DFT results

Task: estimate the HSE result for Pr2FeAlN4 (P21/m) (remark: 4f levels left out).
Answer: theoretical minimum direct energy gap 1.38 eV

Q: What does r²SCAN give for hexagonal Cs3KO (P6_3/mmc)?
A: The theoretical minimum direct energy gap is 0.26 eV.

Task: estimate the HSE result for tetragonal LiLuMo2O8 (I-4).
Answer: theoretical minimum direct energy gap 4.62 eV, calculated density 5.82 g/cm³ and signed distance to the hull of all other phases (positive above) 72 meV atom⁻¹
When LiLuMo2O8 (scheelite-type, I41/a) is measured, the band gap is 3.58 eV.

Task: estimate the HSE result for trigonal Li3AgPb2Te4 (P3m1).
Answer: theoretical minimum direct energy gap 1.50 eV

Task: estimate the HSE result for trigonal PbAs2O6 (P-31m).
Answer: theoretical minimum direct energy gap 4.24 eV

Task: estimate the r²SCAN+U result for BeNiO2 (Fdd2).
Answer: theoretical minimum direct energy gap 2.75 eV

Q: What does r²SCAN give for Ge2WN4 (P63/mmc)?
A: The theoretical minimum direct energy gap is 1.96 eV.

Q: What does HSE give for monoclinic Sn(NH3)Br2 (Cm)?
A: The theoretical minimum direct energy gap is 3.32 eV.

Q: What does HSE give for orthorhombic Cu2SiTe3 (Pnma)?
A: The theoretical minimum direct energy gap is 1.34 eV, the calculated density is 5.50 g/cm³ and the signed distance to the hull of all other phases (positive above) is 44 meV atom⁻¹.
Measurements on Cu2SiTe3 (cubic) find a density of 5.47 g/cm³ (possibly tetragonal).

Q: What does HSE give for monoclinic SrGdTiVO6 (P2_1)?
A: The theoretical minimum direct energy gap is 1.51 eV.

Task: estimate the HSE result for rhombohedral Na2LiTaNb2O6 (R3m).
Answer: theoretical minimum direct energy gap 2.09 eV

Task: estimate the HSE result for hexagonal La(CO3)(NO3) (P-6m2).
Answer: theoretical minimum direct energy gap 4.27 eV

Q: What does HSE give for rhombohedral TbBiO3 (R-3) (remark: 4f levels left out)?
A: The theoretical minimum direct energy gap is 4.10 eV and the theoretical E_gap with SO coupling is 3.91 eV.

Task: estimate the HSE result for orthorhombic BiCuTe2 (Pnma).
Answer: theoretical minimum direct energy gap 1.09 eV

Task: estimate the HSE result for monoclinic BiNbO4 (C2/c).
Answer: theoretical minimum direct energy gap 3.81 eV and theoretical E_gap with SO coupling 3.42 eV
As measured, BiNbO4 (P-1) has a band gap of 3.36 eV (powder, diffuse reflectance). As measured, BiNbO4 (phase not stated) has a band gap of 2.6 eV.

Q: What does r²SCAN give for tetragonal ZnGa2ZrN4 (I-42m)?
A: The theoretical minimum direct energy gap is 3.18 eV.

Q: What does HSE give for tetragonal CdBe4Se5 (I-4m2)?
A: The theoretical minimum direct energy gap is 3.27 eV.

Task: estimate the HSE result for SbIF2 (Pca21).
Answer: theoretical minimum direct energy gap 3.68 eV and theoretical E_gap with SO coupling 3.11 eV

Task: estimate the HSE result for La3Sc2Al3O12 (Ia-3d).
Answer: theoretical minimum direct energy gap 5.36 eV, theoretical E_gap with SO coupling 5.34 eV, calculated density 5.05 g/cm³ and signed distance to the hull of all other phases (positive above) 9 meV atom⁻¹

Task: estimate the HSE result for tetragonal MgAs2O4 (P4_2/mbc).
Answer: theoretical minimum direct energy gap 4.17 eV, calculated density 4.00 g/cm³ and signed distance to the hull of all other phases (positive above) -14 meV atom⁻¹

Task: estimate the r²SCAN result for tetragonal Mg3N2 (I4/mmm).
Answer: theoretical minimum direct energy gap 0.88 eV
When Mg3N2 (Ia-3) is measured, the band gap is 2.8 eV.

Q: What does r²SCANh give for hexagonal MgBeSi2C3 (P6_3/mmc)?
A: The theoretical minimum direct energy gap is 3.86 eV, the calculated density is 3.10 g/cm³ and the signed distance to the hull of all other phases (positive above) is 94 meV atom⁻¹.

Q: What does r²SCAN+U+rVV10 give for monoclinic LiCaMgFeO4 (P2_1/m)?
A: The theoretical minimum direct energy gap is 3.01 eV.

Q: What does HSE give for orthorhombic KAgS (Pnma)?
A: The theoretical minimum direct energy gap is 3.31 eV and the theoretical E_gap with SO coupling is 3.23 eV.

Task: estimate the HSE06+D3 result for tetragonal CuBeAuSiTe4 (I-4).
Answer: theoretical minimum direct energy gap 1.60 eV, calculated density 6.73 g/cm³ and signed distance to the hull of all other phases (positive above) 23 meV atom⁻¹

Task: estimate the HSE result for rhombohedral ScSnS3 (R-3).
Answer: theoretical minimum direct energy gap 1.49 eV

Task: estimate the HSE result for triclinic Li2PdSc4Si8O24 (P-1).
Answer: theoretical minimum direct energy gap 3.56 eV

Task: estimate the HSE result for orthorhombic RbErSbF7 (Cmcm) (remark: 4f levels left out).
Answer: theoretical minimum direct energy gap 5.97 eV

Q: What does HSE give for monoclinic K4SnSi7As12 (C2/c)?
A: The theoretical minimum direct energy gap is 1.61 eV.

Q: What does HSE give for hexagonal BaLa3LuSi3O13 (P6_3)?
A: The theoretical minimum direct energy gap is 6.52 eV.

Q: What does HSE give for BeAl10O16 (R3m)?
A: The theoretical minimum direct energy gap is 6.41 eV.

Q: What does HSE give for SrRu2O6 (P-31m)?
A: The theoretical minimum direct energy gap is 2.48 eV.
Measurements on SrRu2O6 (P-31m) find a band gap of 0.4 eV (single crystal, 10 K, Ru L3 RIXS).